Zn2SeTe (space group P-4m2) by RPBE => cell volume per atom 27.4 Å³ per atom
KBBF (KBe2BO3F2), biaxially strained by -2.25% in the (0001) plane, cell otherwise fixed by DFT (LDA) => theoretical minimum direct energy gap 5.723 eV; vs lab value: unstrained KBe2BO3F2 (R32): optical gap 8.43 eV (UV absorption edge)
hexagonal diamond silicon (space group P63/mmc), -0.5% uniaxial strain parallel to [1-100] by PET-OMat-S (machine-learned potential) => lowest ω_opt(Γ) (< 0 if imaginary) 116.7 1/cm
vanadium tantalum silicide (VTa2Si6) (space group Fmmm) by LAK => cell volume per atom 14.1 Å³ per atom
tin zirconium titanium oxide (Sn2ZrTiO6) (space group P4mm) by DFT-PBEsol => E_form -2.42 eV per atom
Mg2Pb (space group Fm-3m), +3% uniaxial strain along [001] by DFT-r2SCAN => lowest ω_opt(Γ) (< 0 if imaginary) 170.3 1/cm
SnZn2SeTe2 (space group P3m1) by rev-vdW-DF2 => ρ 6.562 g/cm^3, mean nearest-neighbor separation 2.842 Å, unit-cell parameter a 4.111 Å, c 10.09 Å, mean radius of the first coordination shell around the zinc site 2.828 Å
scandium copper gallium oxide (ScCu2GaO4) (space group P312), biaxially strained by +3% in the (0001) plane, cell otherwise fixed by DFT-PBEsol => theoretical band gap Eg 1.40 eV
titanium vanadium oxide (TiVO4) (space group P21/c) by MACE-MPA-0 (machine-learned potential) => cell volume per atom 10.6 Å³ per atom
Ir11Ni (space group P-6m2) by LDA (VWN) => density of electronic states g(E) within roughly 0.4 eV on either side of the Fermi level 1.297 states/eV per atom
W4Cr3 (space group C2/m) by DFT-PBEsol => ρ 15.15 g/cm^3, mean nearest-neighbor separation 2.584 Å, unit-cell parameter a 9.029 Å, b-axis lattice constant 4.317 Å, c 5.036 Å, β (conventional cell) 95.32 °
ZrTiP2Cl2, ultrathin sheet by DFT-HSE06 => theoretical band gap Eg 2.48 eV
Cs2LiGaH4F2 (space group C2/m), [001] axis strained by +2%, remaining dimensions unchanged by GLLB-SC (remark: doubtful) => harmonic mean of the directional hole effective masses 1.587 m₀
MgP2SnS6, sheet, +1.6% biaxial strain in its plane by DFT-r2SCAN => conduction-band effective mass 0.69 m₀
K3Li3PAs (space group R3m), -0.8% biaxial strain in the (0001) plane by DFT-PBEsol => total energy per atom referenced to zero strain 0.550 meV per atom, avg. in-plane stress (+ = tension) -0.275 GPa
Bi5SbS9, ultrathin sheet by DFT-PBE => IP 6.19 eV
niobium arsenide (space group P63/mmc) by DFT-PBEsol => bulk modulus 173 GPa; vs lab value: NbAs (tetragonal, I41md): bulk modulus 179.6 GPa (powder, 300 K, high-pressure XRD)
paraelectric lithium niobate (space group R-3c), ε_biax = +3% in the (0001) plane by PET-OMat-S (machine-learned potential) => cell volume per atom 11.5 Å³ per atom; vs lab value: unstrained LiNbO3 (R-3c): volume 10.29 Å³/atom (diffraction)
ZnWO3 (space group R-3c) by DFT-r2SCAN (remark: doubtful: it includes the strain energy of another functional's geometry) => E_form -1.66 eV per atom
lithium titanium vanadium oxide (Li2Ti7V2O19) (space group C2/m) by PBE+U => cell volume per atom 11.9 Å³ per atom
SnH4 (space group Cmcm) by RPBE => theoretical band gap Eg 0.00 eV
NaCl-type tin monoselenide, ε_biax = -0.8% in the (001) plane by SevenNet-l3i5 (machine-learned potential) => total energy per atom referenced to zero strain 1.387 meV per atom, avg. in-plane stress (+ = tension) -1.017 GPa
lanthanum scandium gallium oxide (La2ScGaO6) (space group Fm-3m) by SevenNet-l3i5 (machine-learned potential) => bulk modulus 164 GPa
indium gallium nitride (InGa5N6) (space group Cm), ε_biax = -1.5% in the (001) plane by DFT-PBEsol => first-shell N bond distance (max.) 2.107 Å, strain perpendicular to the (001) plane 1.226 %
Zr3N2O3 (space group Cmcm) by DFT-PBE (remark: doubtful) => harmonic mean of the directional hole effective masses 0.796 m₀
lanthanum cobalt titanium oxide (La2CoTi3O10) (space group I-4m2) by SevenNet-0 (machine-learned potential) => cell volume per atom 12.6 Å³ per atom
Sr5Sb3O12 (space group P-1) by DFT-PBE => density of electronic states g(E) within roughly 0.4 eV on either side of the Fermi level 0.096 states/eV per atom
indium niobium sulfide (InNbS4) (space group P-6m2), ε_biax = +2.4% in the (0001) plane by PBE+D3(BJ) => unit-cell parameter a 3.482 Å, c 11.47 Å, ρ 4.634 g/cm^3, mean nearest-neighbor separation 2.551 Å, shortest bond length from Nb to its first coordination sphere 2.504 Å, first-shell Nb bond distance (max.) 2.504 Å
Mg4AgBi2Sb3 (space group Pm) by DFT-PBE => cell volume per atom 29.3 Å³ per atom
strontium cadmium phosphide (SrCd2P2) (space group P-3m1) by DFT-PBEsol => theoretical minimum direct energy gap 0.779 eV; vs lab value: band gap 1.29 eV (a direct gap, at 298 K, by photoluminescence, on a powder)
K2BiSbF12 (space group Cmmm), +3% uniaxial strain parallel to [100] by PET-OMAD-S (machine-learned potential) => total energy per atom referenced to zero strain 1.051 meV per atom, tension-positive uniaxial stress 0.624 GPa
Ga4TeSeS2 (space group P3m1) by PET-OMAD-S+D3(BJ) (machine-learned potential) (remark: without LO-TO splitting) => highest phonon wavenumber at q = 0 (without LO–TO splitting) 337 1/cm